compound & symmetry & system & functional & remark & result & expt. \\
\hline
(10-11) Cr$_{2}$Pd$_{2}$C surface & R-3m & 4.8 Å thick film & r²SCAN & doubtful & mean density of states in a window of roughly ±0.2 eV centred on E$_{F}$ 0.622 states/eV per atom; near-E$_{F}$ spin polarization 11.90 %; maximum local spin moment 2.700 μB & - \\
AuZnGe & F-43m & Ag$_\text{Au}$ defect, substitution level 1/8 & GGA-PBEsol & - & mean density of states in a window of roughly ±0.4 eV centred on E$_{F}$ 0.280 states/eV per atom & - \\
(010) ordered Cd$_{0.5}$Zn$_{0.5}$O surface & Pna2$_{1}$ & 13.7 Å thick film & HLE16 & - & theoretical lowest direct bandgap 2.256 eV & - \\
TaRuRh$_{2}$ & P4/mmm & Ir$_\text{Ru}$ defect, substitution level 1/8 & SevenNet-0 (machine-learned potential) & - & ΔE$_{sub}$ -0.8 eV & - \\
(100) Mg$_{3}$Ge$_{2}$ surface & P4$_{3}$2$_{1}$2 & 10.6 Å thick film & TM & - & WF 3.8 eV & - \\
YRu2CP & Cmcm & - & r²SCAN+SOC & - & mean density of states in a window of roughly ±0.4 eV centred on E$_{F}$ 0.348 states/eV per atom & - \\
NaAuI$_{4}$O$_{12}$ & P1 & Mo$_\text{I}$ defect (site 2 of 4), substitution level 1/8 & HSE & - & theoretical widest band gap in the vicinity of the Fermi level 1.888 eV; theoretical E$_{LUMO}$ − E$_{HOMO}$ 1.888 eV; M$_{tot}$ per cell 1 μB; maximum local spin moment 0.548 μB & undoped NaAuI4O12 (P1): band gap 2.6 eV \\
MgNbPt$_{2}$ & P4/mmm & neutral V$_\text{Nb}$ defect, 32-atom supercell, elemental reference states & r²SCAN+SOC & doubtful: it includes the strain energy of another functional's geometry & formation enthalpy 2.7 eV & - \\
(100) HfPtNiZn surface & I-4m2 & 5.9 Å thick film & r²SCAN & - & surface energy per unit area 2.0 J/m^2 & - \\
(110) Rb$_{2}$RhCo$_{2}$S$_{4}$ surface & Fmmm & 7.4 Å thick film & GGA-PBEsol & - & maximum local spin moment 1.449 μB & - \\
KNa$_{3}$Cu$_{4}$S$_{4}$ & C2/m & - & HSE & - & ρ$_{calc}$ 3.525 g/cm3; mean distance to the closest neighbouring atom 2.546 angstrom; a 18.32 angstrom; unit-cell parameter b 3.956 angstrom; c lattice constant 6.869 angstrom; lattice angle β of the conventional cell 111.8 ° & - \\
Ti$_{7}$V$_{3}$Si$_{6}$ & P-62m & Mo$_\text{V}$ defect, substitution level 1/6 & LDA & - & mean density of states in a window of roughly ±0.4 eV centred on E$_{F}$ 0.879 states/eV per atom; near-E$_{F}$ spin polarization 4.46 %; maximum local spin moment 0.613 μB & - \\
Hf$_{2}$Pt$_{2}$S$_{3}$Se$_{5}$ & - & As$_\text{S}$ defect (site 1 of 3) in a sheet, substitution level 1/9 & HSEsol & - & electron affinity 5.1 eV & - \\
Sr$_{3}$AlO$_{4}$F & I4/mcm & - & r²SCAN & - & a 6.765 angstrom; c lattice constant 11.17 angstrom & a = 6.782, c = 11.144 Å \\
Sc$_{2}$TaRh$_{9}$ & P4/mmm & neutral V$_\text{Ta}$ defect, periodic cell with 48 atoms & r²SCAN & - & mean density of states in a window of roughly ±0.4 eV centred on E$_{F}$ 0.881 states/eV per atom & - \\
FePt (iron platinum) & C2/m & (100)-oriented surface, 4.3 Å thick film & GGA-PBEsol & - & mean distance to the closest neighbouring atom 2.536 angstrom; slab thickness d between the centres of the outermost atoms 2.181 angstrom; shortest nearest-neighbor distance 2.534 angstrom & - \\
AuGaSe$_{2}$ & P4$_{2}$/m & - & SevenNet-0 (machine-learned potential) & - & E$_{form}$ -0.4 eV atom⁻¹ & - \\
BeAg2SnS4 & I-4 & - & SCAN & doubtful: it includes the strain energy of another functional's geometry & E$_{form}$ -0.5 eV atom⁻¹ & - \\
Cu$_{3}$AgCd$_{2}$I$_{8}$ & C2 & - & HSE & - & theoretical band gap 2.7 eV & - \\
(0001) Ti$_{2}$W$_{3}$ surface & R-3m & 13.7 Å thick film & GGA-PBEsol & - & theoretical band gap 0.0 eV & - \\
In$_{2}$Ga$_{3}$As$_{3}$Sb$_{2}$ & Cm & neutral Ga$_\text{In}$ defect, periodic cell with 30 atoms & r²SCAN & - & average outward displacement of the defect's nearest neighbors -0.135 angstrom; maximum host-atom displacement 0.145 angstrom & - \\
Ti$_{3}$Ta$_{4}$SiC$_{4}$ & P3m1 & neutral Ta$_\text{Ti}$ defect (site 3 of 3), 48-atom supercell, elemental reference states & HSE & doubtful: it includes the strain energy of another functional's geometry & formation enthalpy 0.6 eV & - \\
Sr4Hf3TiO12 & P-1 & neutral O vacancy (site 1 of 6), 40-atom cell, from the pure elements & optB88-vdW & doubtful: it includes the strain energy of another functional's geometry & formation enthalpy 7.1 eV & - \\
Hf$_{2}$VS$_{4}$Se$_{2}$ & C2/m & atomically thin sheet, 1L & rVV10 & - & theoretical band gap 0.0 eV & - \\
Cs$_{4}$RbCuO$_{2}$Se & P4/mmm & N$_\text{O}$ defect, substitution level 1/8 & r²SCAN & - & M$_{tot}$ per cell 1 μB; maximum local spin moment 0.500 μB & - \\
(001) Co$_{5}$Pd$_{2}$ surface & C2/m & 15.1 Å thick film & GGA-PBEsol & - & mean density of states in a window of roughly ±0.2 eV centred on E$_{F}$ 1.105 states/eV per atom; near-E$_{F}$ spin polarization -73.47 %; maximum local spin moment 1.909 μB & - \\
In$_{2}$CoNiSb$_{2}$ & - & (11-20) thin film, ~9 Å slab cut parallel to {110} of the cubic parent structure, with Au occupying the outermost Co sites & optPBE-vdW & - & mean density of states in a window of roughly ±0.2 eV centred on E$_{F}$ 0.358 states/eV per atom & - \\
CaCoNiSi$_{2}$ & I-4m2 & - & GGA-PBEsol & - & compression modulus 119 GPa & - \\
AgGaTe$_{2}$ (silver gallium telluride) & R3m & (11-20)-oriented surface, 8.9 Å thick film & rMS-RPBEl & - & E$_{vac}$ − E$_{VBM}$ 5.0 eV & - \\
Hf2Zr2VN5 & R-3m & O substituting for N (next to 3 Hf and 3 Zr), 1 in 20 & HISS & - & M$_{tot}$ per cell 10.07 μB; maximum local spin moment 2.233 μB & - \\
HfSb2 & I4/mcm & (101) surface, 4.5 Å film & optB88-vdW & - & WF 4.6 eV & - \\
NbO2 & P-1 & (100) surface, 8.3 Å film & optB88-vdW & - & WF 4.3 eV & - \\